Simulation summary

We ran r²SCAN on CsRb3Co2O4 [Amm2] (remark: without LO-TO splitting) and found that its highest phonon wavenumber at q = 0 (without LO–TO splitting) is 823 cm⁻¹.

We ran r²SCAN on BaRh2Sb2 [I4/mmm] (remark: without LO-TO splitting) and found that its highest phonon wavenumber at q = 0 (without LO–TO splitting) is 214 cm⁻¹.

We ran PET-OMat-S (machine-learned potential) on Pd3Pt4Si [I4/mmm] (remark: without LO-TO splitting) and found that its highest phonon wavenumber at q = 0 (without LO–TO splitting) is 240 cm⁻¹.

When ordered TiTaSi0.25Ge0.75 [Amm2] (+2.4% biaxial strain in the (100) plane, other dimensions held) is calculated with MACE-MPA-0 (machine-learned potential) (remark: without LO-TO splitting), the highest phonon wavenumber at q = 0 (without LO–TO splitting) is 307 cm⁻¹.

We ran r²SCAN on IrMoV2 [Fm-3m] (remark: without LO-TO splitting) and found that its highest phonon wavenumber at q = 0 (without LO–TO splitting) is 230 cm⁻¹.

When Al2B4As3Sb3 [P3m1] (on the lattice of Ga2B4As3Sb3) is calculated with PET-MAD-S 1.6 (machine-learned potential) (remark: without LO-TO splitting), the highest phonon wavenumber at q = 0 (without LO–TO splitting) is 654 cm⁻¹.

When GaPt2CaSr [Imm2] (-1.5% biaxial strain in the (010) plane) is calculated with GGA-PBEsol (remark: without LO-TO splitting), the highest phonon wavenumber at q = 0 (without LO–TO splitting) is 225 cm⁻¹.

We ran PET-OMAD-S+D3(BJ) (machine-learned potential) on YBrCl2 [P1] (remark: without LO-TO splitting) and found that its highest phonon wavenumber at q = 0 (without LO–TO splitting) is 270 cm⁻¹.

We ran GGA-PBEsol on AlCuNi2 [I4/mmm] (-0.5% biaxial strain in the (001) plane) (remark: without LO-TO splitting) and found that its highest phonon wavenumber at q = 0 (without LO–TO splitting) is 336 cm⁻¹.

We ran GGA-PBEsol on CrMo3 [Immm] (-1% biaxial strain in the (001) plane) (remark: without LO-TO splitting) and found that its highest phonon wavenumber at q = 0 (without LO–TO splitting) is 283 cm⁻¹.

We ran GGA-PBEsol on Mo2VTiO6 [R3] (+1.2% biaxial strain in the (0001) plane) (remark: doubtful: it relaxed to a cell whose proportions differ from the given one's by over 8%; without LO-TO splitting) and found that its highest phonon wavenumber at q = 0 (without LO–TO splitting) is 611 cm⁻¹.

When SiO2 [Ibam] (-1.2% uniaxial strain along [100]) is calculated with GGA-PBEsol (remark: without LO-TO splitting), the highest phonon wavenumber at q = 0 (without LO–TO splitting) is 1199 cm⁻¹. As measured, unstrained SiO2 (P42/mnm) has a highest zone-centre phonon of 966.2 cm⁻¹ (Raman).